When a MgHgSe₂(110) slab [I4̄2d, No. 122] (4.2 Å film) is calculated with PBEsol, the computed minimum direct band gap is 1.948 eV. When Sr₂GaGeN [P2₁/m, No. 11] is calculated with r2SCAN, the lattice parameter a is 6.922 Å, the unit-cell edge length b is 4.067 Å, the unit cell dimension c is 8.780 Å, the mass density is 4.701 g/cm³, the mean NN distance is 2.293 Å and the angle β between the conventional lattice vectors a and c is 108.6 °. As measured, it has a = 6.885, b = 4.043, c = 8.68 Å (single crystal, 173 K, single-crystal X-ray diffraction, on the paper's own axes). When the neutral carbon vacancy (site 4 of 6) in Ta₃NbV₂C₆ [P3m1, No. 156] (48-atom cell) is calculated with MS-PBEl, the density of electronic states g(E) within roughly 0.4 eV on either side of the Fermi level is 0.404 states/eV per atom. When Si substituting for Ga (next to 1 In, 1 S and 2 Se) in a sheet of InGa3Se3S (1 in 12) is calculated with r2SCAN+rVV10 (remark: doubtful: it includes the strain energy of another functional's geometry), the energy of substitution is 2.0 eV. When silver substituting for platinum in PtCoO₂ [R3̄m, No. 166] (25% Ag) is calculated with HSE06, the density of electronic states g(E) within roughly 0.4 eV on either side of the Fermi level is 0.129 states/eV per atom. When In₃GaPAs₃ [P3m1, No. 156] is calculated with LDA (remark: doubtful: it includes the strain energy of another functional's geometry), the formation energy per atom is -0.2 eV atom⁻¹. We ran r2SCAN on SrPtSb₂ [Cmcm, No. 63] and found that its density of electronic states g(E) within roughly 0.4 eV on either side of the Fermi level is 0.349 states/eV per atom. We ran r2SCAN on a (101̄0) thin film of MgZrAl (about 14 Å thick (on the ordered crystal's own axes), with Ga for the outermost Al) and found that its workfunction is 3.8 eV. We ran HSE06 on a GdS₂(001) slab [P2₁/c, No. 14] (7.8 Å film) and found that its electron affinity χ is 3.9 eV. When nitrogen substituting for oxygen (next to 2 Ti) in Sr₃NbTi₂O₉ [P3̄m1, No. 164] (1 in 27) is calculated with SevenNet-0 (machine-learned potential), the energy of substitution is 2.9 eV. We ran r2SCAN+rVV10 on vanadium substituting for titanium in TiMoSTe₃ [P3m1, No. 156] (1 in 4) and found that its lattice parameter a is 3.522 Å, its unit cell dimension c is 13.64 Å, its mean distance between the dopant and its 3 nearest neighbours is 2.445 Å and its relative change in volume per atom is -1.060 %. When antimony substituting for silicon (site 1 of 5) in CoNi₄Si₁₀ [C2/m, No. 12] (1 in 30) is calculated with HSE06, the energy of substitution is 2.1 eV.